- NbAlPb₂O₆ (space group Pmm2): optB86b-vdW (remark: doubtful: it includes the strain energy of another functional's geometry) formation energy -2.4 eV/atom
- Ca2PdZn3 (space group R-3m): GGA-PBEsol resistivity times mean free path, ρλ (in the basal plane) 9.250 10⁻¹⁶ Ω m², resistivity times mean free path, ρλ (along c) 10.81 10⁻¹⁶ Ω m², Poisson's ratio (Hill average) 0.304, longitudinal speed of sound in a polycrystal 4.380 km/s, transverse speed of sound in a polycrystal 2.324 km/s, elastic Debye temperature 291.6 K
- α-Ti (space group P63/mmc): r²SCAN volume 17 Å³/atom; vs measured: volume 17.64 Å³/atom (diffraction)
- SnBe₂GeAs₄ (space group I4̄), +2% biaxial strain parallel to (001): r²SCAN (remark: without LO-TO splitting) highest zone-center phonon frequency 519 cm-1